Computed values

BiTaO4 (bismuth tantalate) (space group Cmmm)
functional: MACE-MPA-0 (machine-learned potential)
atomic volume: 15 Å3/atom
experiment: BiTaO4 (Pnna): volume = 13.72 Å³/atom (diffraction)

Co1 Ni1 Pt6 Si8 (space group Cm)
functional: PBE
atomic volume: 15 Å3/atom

Fe6 Ge6 Nb1 (space group P6/mmm)
functional: PET-OMat-S (machine-learned potential)
atomic volume: 14 Å3/atom
experiment: volume = 13.40 Å³/atom (diffraction)

ilmenite-type lithium metaarsenate (space group R-3)
functional: SevenNet-l3i5 (machine-learned potential)
atomic volume: 10 Å3/atom
experiment: volume = 9.48 Å³/atom (diffraction)

LuTaO4 (lutetium tantalate) (space group P2/c)
functional: PBE
atomic volume: 12 Å3/atom
experiment: volume = 11.92 Å³/atom (diffraction)

Al2 O5 Si1 (space group Cmcm)
functional: r2SCAN
atomic volume: 9 Å3/atom
experiment: Al2 O5 Si1 (P-1): volume = 9.19 Å³/atom (diffraction)

PtNiSi2 (space group Pmn21)
functional: PET-OMAD-S (machine-learned potential)
atomic volume: 13 Å3/atom

Ge3 Si1 (space group P3m1)
functional: PET-OMAD-S (machine-learned potential)
atomic volume: 22 Å3/atom

In5AlAsNSb4 (space group Pm)
functional: PBE+D3
atomic volume: 30 Å3/atom

LaH3 (space group Fm-3m)
functional: PET-OMat-S (machine-learned potential)
atomic volume: 11 Å3/atom

Fe2B (space group I4/mcm)
functional: LDA
atomic volume: 8 Å3/atom
experiment: volume = 9.24 Å³/atom (diffraction)

KNa2CoF6 (space group Fm-3m)
functional: SevenNet-0 (machine-learned potential)
atomic volume: 16 Å3/atom

Ti2WNiSi4 (space group Pm)
functional: PET-OMat-S (machine-learned potential)
atomic volume: 14 Å3/atom

O6 Si2 Sn1 (space group C222)
functional: PBEsol
atomic volume: 16 Å3/atom

Ge1 Pb1 Se2 (space group Pmn2_1)
functional: LDA
atomic volume: 25 Å3/atom

Zr3TiO8 (space group C222)
functional: MACE-MPA-0 (machine-learned potential)
atomic volume: 14 Å3/atom

Bi2 Ge1 Te4 (space group R-3m)
functional: optB86b-vdW
atomic volume: 32 Å3/atom
experiment: volume = 29.61 Å³/atom (diffraction)

Cd5 Hg1 S1 Te5 (space group P1)
functional: Stillinger-Weber (force field)
atomic volume: 32 Å3/atom

MgCdZnO3 (space group P3m1)
functional: PBEsol
atomic volume: 11 Å3/atom

Se4 Sn1 Ta1 (space group P2/m)
functional: PBE+D3(BJ)
atomic volume: 24 Å3/atom

Cl8 I3 Sb1 (space group P-1)
functional: PBE+D3(BJ)
atomic volume: 32 Å3/atom
experiment: volume = 31.29 Å³/atom (diffraction)

Al1 As3 Ga3 Sb1 (space group R3m)
functional: PBEsol
atomic volume: 24 Å3/atom

hexagonal diamond silicon (space group P6_3/mmc)
functional: PBE
atomic volume: 20 Å3/atom
experiment: Si (Fd-3m): volume = 20.02 Å³/atom (298 K, diffraction)

O8 Si2 Sn1 Ti1 (space group P3)
functional: MACE-MPA-0 (machine-learned potential)
atomic volume: 19 Å3/atom

Ti3Co3GeSi2 (space group P-6)
functional: PBEsol
atomic volume: 13 Å3/atom

HfOs2 (space group P63/mmc)
functional: PET-OMat-S (machine-learned potential)
atomic volume: 17 Å3/atom

N5 Nb3 Ta2 (space group C2)
functional: PBE
atomic volume: 11 Å3/atom

Al2 Ga1 In1 Se4 (space group I222)
functional: r2SCAN
atomic volume: 25 Å3/atom

NaScF4 (sodium scandium tetrafluoride) (space group R-3m)
functional: PBE
atomic volume: 13 Å3/atom
experiment: NaScF4 (P31): volume = 12.50 Å³/atom (293 K, diffraction)

VFeB2 (space group Amm2)
functional: SevenNet-0 (machine-learned potential)
remark: doubtful: it relaxed to a cell whose proportions differ from the given one's by over 8%
atomic volume: 9 Å3/atom

SrBi2O6 (space group P-31m)
functional: PBEsol
atomic volume: 16 Å3/atom
experiment: volume = 15.77 Å³/atom (diffraction)

C3 Hf2 Ti1 (space group Cmmm)
functional: r2SCAN
atomic volume: 12 Å3/atom